Simulation summary

formula  symmetry  case  method  remark  result  measured
CuAu-ordered GaAlN2  P-4m2  -  DFT (PBE)  -  cell volume per atom 11.2 Å3/atom  -
Sn5MgO6  P4mm  under biaxial strain of +2.25% in the (001) plane  r2SCAN+D3(BJ)  -  length of lattice vector a 3.906 Å; unit-cell edge length c 13.92 Å; calculated density 5.581 g cm⁻³; average nearest-neighbor distance 2.179 Å; shortest Sn nearest-neighbour distance 2.222 Å; first-shell Sn bond distance (max.) 2.266 Å  -
tetrabromostannane  P-43m  -  rev-vdW-DF2  -  cell volume per atom 36.5 Å3/atom  SnBr4 (P21/c): volume = 38.96 Å³/atom (diffraction)
tricalcium tungstate  R-3  P = 4 GPa  DFT (PBEsol)  -  length of lattice vector a 9.248 Å; unit-cell edge length c 10.80 Å; calculated density 4.981 g cm⁻³; average nearest-neighbor distance 2.025 Å; shortest O nearest-neighbour distance 1.923 Å; first-shell O bond distance (max.) 1.931 Å  -
Mo2SSe2Te  P3m1  under biaxial strain of -0.75% in the (0001) plane  DFT (PBEsol)  -  calculated direct band gap 1.312 eV  -
W2S3Se  Pmm2  uniaxial strain ∥ [001]: +2%  GFN1-xTB (tight binding)  -  lowest optical phonon frequency at Γ (imaginary shown as negative) 22.43 cm-1  -
Fe2OSe  R-3m  -  DFT (PBEsol)  not the ground state  cell volume per atom 12.3 Å3/atom  -
NaMgAs  P4/nmm  +2.4% biaxial strain parallel to (001), zero out-of-plane strain  DFT (PBE)  doubtful  lowest optical phonon frequency at Γ (imaginary shown as negative) 52.52 cm-1  -
ZnSiAs2  R3m  -  MACE-MPA-0 (machine-learned potential)  -  heat of formation -0.10 eV/atom  ZnSiAs2 (I-42d): formation enthalpy = -92.9 kJ/mol
indium(II) sulfide  P6_3/mmc  -  vdW-DF-cx  -  cell volume per atom 26.4 Å3/atom  InS (Pnnm): volume = 23.29 Å³/atom (diffraction)
perovskite potassium trifluoroferrate(II)  -  -  SevenNet-0 (machine-learned potential)  not the ground state  K0 56 GPa  -
Bi3GaSe3Te3  -  sheet, in the Bi3SbSe3Te3 lattice  DFT (PBE)  -  calculated band gap Eg 0.63 eV  -
RbNb2O5  Cmmm  under biaxial strain of -2.25% in the (001) plane  rev-vdW-DF2  -  density of states N(E) averaged over approximately EF ± 0.2 eV 0.190 states/eV per atom; ΔE vs. the undeformed cell 18.91 meV per atom; avg. in-plane stress (+ = tension) -11.15 GPa  -
Sc3Al2N5  Immm  +4.5% shear strain between [100] and [001]  DFT (r2SCAN)  -  calculated band gap Eg 0.93 eV  -
2H-WSe2  P63/mmc  +0.5% biaxial strain in the (0001) plane  PBE+D3(BJ)  without LO-TO splitting  highest Γ-point phonon frequency 304 cm-1  unstrained WSe2 (P63/mmc): highest zone-centre phonon = 310 cm⁻¹ (resonant Raman scattering)
TiMoSe2Te2  P-6m2  -  DFT (PBEsol)  doubtful: it includes the strain energy of another functional's geometry  heat of formation -0.60 eV/atom  -
Ba2TiSnO6  P4/mmm  +3% uniaxial strain along [110]  DFT (r2SCAN)  -  ΔE vs. the undeformed cell 9.456 meV per atom; tension-positive uniaxial stress 7.700 GPa  -
Ti2CuZnSi4  P-4m2  under biaxial strain of +1.2% in the (110) plane  PET-OMAD-S (machine-learned potential)  -  ΔE vs. the undeformed cell 3.232 meV per atom; avg. in-plane stress (+ = tension) 3.074 GPa  -
CoNi3Ge2Si2  Pmm2  -3.6% [010] uniaxial strain, lateral dimensions fixed  DFT (r2SCAN)  -  density of states N(E) averaged over approximately EF ± 0.4 eV 0.335 states/eV per atom; ΔE vs. the undeformed cell 10.46 meV per atom; tension-positive uniaxial stress -7.724 GPa  -
NaHTa2O6  R3  -  vdW-DF  doubtful  CBM effective mass 1.93 m_e  -
antifluorite dilithium oxide  -  -  DFT-LDA  -  cell volume per atom 7.6 Å3/atom  volume = 8.26 Å³/atom (diffraction)
Fe13Mn3  P4/mmm  under biaxial strain of +1.5% in the (001) plane  MEAM (force field)  -  cell volume per atom 12.0 Å3/atom  -
MgGeO2  Cm  -  rev-vdW-DF2  -  calculated direct band gap 2.026 eV  -
W3MnCo4P4  Pm  -0.8% biaxial strain in the (010) plane  DFT (PBEsol)  -  first-shell Mn bond distance (max.) 2.544 Å  -